Computed values

BaSrAgSb (F-43m), on the lattice of BaSrAgBi; HSE06 hybrid DFT; calculated bandgap 0.4 eV
HfZr3O8 (P-4m2); DFT-LDA (remark: doubtful: it includes the strain energy of another functional's geometry); formation energy from the elements -3.9 eV per atom
Pt2AuSn4 (R-3m); r2SCAN meta-GGA; mean atomic volume 22 A^3/atom
GeHfO3 (Pm-3m), under 3 GPa pressure; GGA-PBEsol; me* 0.27 m_e
ZrTaRu2 (P4/mmm), +1.2% uniaxial strain along [100]; HSE06 hybrid DFT; mean atomic volume 16 A^3/atom
Au2AgPd2Zn2 (C2/m); PET-OMat-S (machine-learned potential); bulk modulus 118 GPa
Mn5Fe2Ni7 (P4/mmm), +1.2% (001) biaxial strain; GGA-PBEsol; density of states within about 0.4 eV of the Fermi energy 0.921 states/eV per atom; spin polarisation in the vicinity of the Fermi level -39.26 %; largest atomic spin magnetic moment 3.459 μB; strain energy 1.996 meV per atom; mean in-plane stress σ∥ (positive = tensile) 2.774 GPa
RuTi2O6 (P312), (0001)-plane biaxial strain: +1.5%, cell clamped out of plane; HSE06 hybrid DFT; largest atomic spin magnetic moment 1.462 μB
scheelite-type lead tungsten oxide (I41/a), uniaxial [001] strain of +1%; GGA-PBEsol; mean atomic volume 15 A^3/atom [lab value: unstrained PbWO4 (I41/a): volume 14.91 Å³/atom (diffraction)]
Li2MgCdSb2 (P-4m2); PBEsol+D3(BJ); calculated bandgap 0.9 eV
IrPd2NiSi4 (Pm); r2SCAN meta-GGA; mean atomic volume 14 A^3/atom
Ag2CuGeSe4 (I-4), same cell size and shape as Ag2CuSnSe4; GAM; density of states within about 0.2 eV of the Fermi energy 0.783 states/eV per atom
Ga4BAs4Sb (R3m); GGA-PBEsol; mean atomic volume 22 A^3/atom
Ba2SrHf3O9 (Cmmm); r2SCAN meta-GGA (remark: doubtful: it includes the strain energy of another functional's geometry); formation energy from the elements -3.7 eV per atom
Li6Bi2SC4O16 (Fd-3); r2SCAN meta-GGA; formation energy from the elements -1.7 eV per atom
Co2PdSi2 (P4/mbm); r2SCAN meta-GGA; lattice parameter a 6.628 Å; c-axis length 2.626 Å; density 8.073 g/cm³; nearest-neighbor distance averaged over all atoms 2.378 Å; shortest Si–X distance (X in the first shell) 2.342 Å; longest center-to-vertex distance in the Si coordination polyhedron 2.827 Å
MnGeO2 (Cmc21), -1% (010) biaxial strain; rev-vdW-DF2 (remark: doubtful); hole eff. mass (directional harmonic avg.) 1.669 m_e
TiTaMo4 (Cmmm); EAM (force field); minimum optical phonon frequency ω_min at the Γ point (imaginary modes negative) 119.3 cm⁻¹
TiFePd2 (I4/mmm); r2SCAN meta-GGA (remark: doubtful); elastic constant C12 160.8 GPa; elastic constant C13 129.9 GPa; elastic constant C33 278.9 GPa; elastic constant C44 97.39 GPa; largest atomic spin magnetic moment 3.051 μB; νH 0.305
C14H10B2Cl4O4 (P-1); r2SCAN+D4; formation energy from the elements -0.5 eV per atom
LiAg2 (Fd-3m); DFT-LDA; density of states within about 0.2 eV of the Fermi energy 0.307 states/eV per atom; G_VRH 33.30 GPa; polycrystalline Young's modulus (Hill) 87.28 GPa; elastic constant C11 105.3 GPa; elastic constant C12 62.47 GPa; elastic constant C44 44.78 GPa
Li2CdGeSe2Te2 (Fmm2); r2SCAN meta-GGA (remark: doubtful); hole eff. mass (directional harmonic avg.) 0.738 m_e
chalcopyrite zinc silicon diarsenide, -3.6% (110) biaxial strain; r2SCAN meta-GGA; strain energy 30.51 meV per atom; mean in-plane stress σ∥ (positive = tensile) -6.407 GPa
Ca2SeF2 (P-3m1), same cell size and shape as Ca2SF2; SevenNet-l3i5 (machine-learned potential); bulk modulus 77 GPa